Calculated properties

Formula & Symmetry & Case & Functional & Result & observed \\
\hline
Zn$_{2}$GeSiN$_{4}$ & P2$_{1}$ & - & r2SCAN meta-GGA & a 5.346 Å; unit-cell parameter b 5.101 Å; c-axis lattice parameter 6.350 Å; ρ$_{calc}$ 5.515 g/cm³; mean NN distance 1.840 Å; β angle of the conventional unit cell 90.26 deg & - \\
geikielite (MgTiO$_{3}$) & - & at 3 GPa & GGA-PBEsol & a 5.029 Å; c-axis lattice parameter 13.76 Å; ρ$_{calc}$ 3.973 g/cm³; mean NN distance 1.893 Å; shortest Ti–X distance (X in the first shell) 1.858 Å; maximum distance from Ti to its first-shell neighbors 2.084 Å & MgTiO3 (geikielite, R-3) at ambient pressure: a = 5.086 Å; MgTiO3 (geikielite, ilmenite type, R-3) at ambient pressure: density 3.896 g/cm³ (299 K, X-ray diffraction) \\
Li2PtF6 & P42/mnm & - & GGA-PBEsol & a 4.636 Å; c-axis lattice parameter 9.166 Å; ρ$_{calc}$ 5.444 g/cm³; mean NN distance 1.962 Å; shortest Pt–X distance (X in the first shell) 1.949 Å; maximum distance from Pt to its first-shell neighbors 1.951 Å & a = 4.643, c = 9.123 Å (150 K, diffraction); Li2PtF6 (Na2SnF6 type, P21/c): density 5.33 g/cm³ (direct density measurement) \\
TiSiO$_{4}$ & Cmmm & -0.75% uniaxial strain parallel to [100] & GGA-PBE & a 6.248 Å; unit-cell parameter b 6.356 Å; c-axis lattice parameter 2.814 Å; ρ$_{calc}$ 4.158 g/cm³; mean NN distance 1.835 Å; shortest Ti–X distance (X in the first shell) 1.924 Å & - \\
LaCrGe3 & P63/mmc & - & GGA-PBEsol & a 6.126 Å; c-axis lattice parameter 5.651 Å; ρ$_{calc}$ 7.392 g/cm³; mean NN distance 2.593 Å; shortest Cr–X distance (X in the first shell) 2.472 Å; maximum distance from Cr to its first-shell neighbors 2.472 Å & a = 6.198, c = 5.765 Å (polycrystal, 295 K, powder X-ray diffraction) \\
PbSb2O6-type CaSb$_{2}$O$_{6}$ & P$\bar{3}$1m & +1.5% uniaxial strain parallel to [1$\bar{1}$00] & GGA-PBEsol & a 5.321 Å; c-axis lattice parameter 5.003 Å; ρ$_{calc}$ 5.193 g/cm³; mean NN distance 2.047 Å; shortest Ca–X distance (X in the first shell) 2.391 Å; maximum distance from Ca to its first-shell neighbors 2.404 Å & unstrained CaSb2O6 (P-31m): a = 5.22, c = 5.01 Å \\
InFeTiO4 & Imma & - & PBE+U & a 5.973 Å; unit-cell parameter b 6.685 Å; c-axis lattice parameter 8.823 Å & - \\
SnPd$_{4}$Te$_{5}$Se$_{5}$ & P3m1 & -1.5% uniaxial strain parallel to [1$\bar{1}$00] & r²SCAN+rVV10 & a 3.906 Å; c-axis lattice parameter 26.08 Å; ρ$_{calc}$ 7.526 g/cm³; mean NN distance 2.663 Å; shortest Se–X distance (X in the first shell) 2.548 Å; maximum distance from Se to its first-shell neighbors 2.591 Å & - \\
gallium scandium aluminum nitride Ga$_{3}$ScAl$_{2}$N$_{6}$ & P31m & +1% biaxial strain parallel to (0001) & GGA-PBEsol & a 5.639 Å; c-axis lattice parameter 5.066 Å; ρ$_{calc}$ 4.667 g/cm³; mean NN distance 1.935 Å; shortest Al–X distance (X in the first shell) 1.892 Å; maximum distance from Al to its first-shell neighbors 1.903 Å & - \\
Ta2Nb2VN5 & Imm2 & - & GGA-PBEsol & a 3.050 Å; unit-cell parameter b 4.306 Å; c-axis lattice parameter 15.49 Å; ρ$_{calc}$ 10.92 g/cm³; mean NN distance 2.123 Å; shortest V–X distance (X in the first shell) 2.017 Å & - \\
bismuth niobium oxide BiNbO$_{4}$ & I$\bar{4}$m2 & at 10 GPa & GGA-PBE & a 3.942 Å; c-axis lattice parameter 11.67 Å; ρ$_{calc}$ 6.698 g/cm³; mean NN distance 2.016 Å; shortest O–X distance (X in the first shell) 1.977 Å; maximum distance from O to its first-shell neighbors 2.184 Å & BiNbO4 (phase not stated) at ambient pressure: density 7.297 g/cm³ (from XRD lattice parameters) \\
HfSiO$_{4}$ & P2$_{1}$ & -1% biaxial strain parallel to (001) & GGA-PBEsol & a 7.844 Å; unit-cell parameter b 7.871 Å; c-axis lattice parameter 7.921 Å; ρ$_{calc}$ 3.675 g/cm³; mean NN distance 1.723 Å; shortest Hf–X distance (X in the first shell) 1.918 Å & unstrained HfSiO4 (tetragonal, I41/amd): density 7 g/cm³ (298 K) \\
Sr2TiN2Br2 & I4/mmm & - & GGA-PBEsol & a 4.100 Å; c-axis lattice parameter 16.25 Å; ρ$_{calc}$ 4.997 g/cm³; mean NN distance 2.424 Å; shortest Sr–X distance (X in the first shell) 2.601 Å; maximum distance from Sr to its first-shell neighbors 2.601 Å & - \\
WGeSi & Cm & - & DFT-LDA & a 12.16 Å; unit-cell parameter b 4.586 Å; c-axis lattice parameter 4.591 Å; ρ$_{calc}$ 11.28 g/cm³; mean NN distance 2.597 Å; β angle of the conventional unit cell 101.0 deg & - \\
dysprosium titanium nickel arsenide Dy$_{2}$Ti$_{3}$Ni$_{9}$As$_{7}$ & P$\bar{6}$ & - & GGA-PBE & a 9.582 Å; c-axis lattice parameter 3.811 Å & - \\
PdPTe & Cm & +1% uniaxial strain along [100] & DFT-LDA & a 6.976 Å; unit-cell parameter b 3.617 Å; c-axis lattice parameter 4.585 Å; ρ$_{calc}$ 7.622 g/cm³; mean NN distance 2.466 Å; shortest Te–X distance (X in the first shell) 2.632 Å & - \\